First-principles data

With r2SCAN+rVV10, we obtain for W3O5(PO4)2 (P-1) a ratio of the largest to the intermediate principal plasma frequency of 1.3. With r²SCAN, we obtain for BeGeS2Cl2 (I41/a) a mean atomic volume of 25.1 Å³ per atom. Calculations on fluorite-type PtGa2(331) with r²SCAN yield an E_surf of 1.11 J/m^2. Calculations on TiSb2O5 (P21/m) with HSE yield a mean atomic volume of 19.9 Å³ per atom. With r2SCAN, for the best-conducting or the mean polarisation, we obtain for Mn2Cu4Ga9 (P-3m1) a ħω_p of the lowest plasmon (most conductive polarisation or polarisation average) of 14.53 eV. Experimentally, Sb2O3 (Pccn) has a volume of 16.56 Å³/atom (diffraction). With r2SCAN+rVV10, we obtain for Sb2O3 (Pccn) a mean atomic volume of 16.3 Å³ per atom. Calculations on Ta6Si5 (Ibam) with r²SCAN yield a volumetric mass density of 11.97 g/cm³, an energy relative to competing phases of 91 meV/atom, a cohesive energy of 6.98 eV atom⁻¹ and a N(E_F) of 0.44 per eV per atom. Calculations on Li5Ge4 (Amm2) (wavelength: 633, thickness: 10) with PBEsol, from the optical spectrum yield a free-carrier plasma energy of 7.50 eV.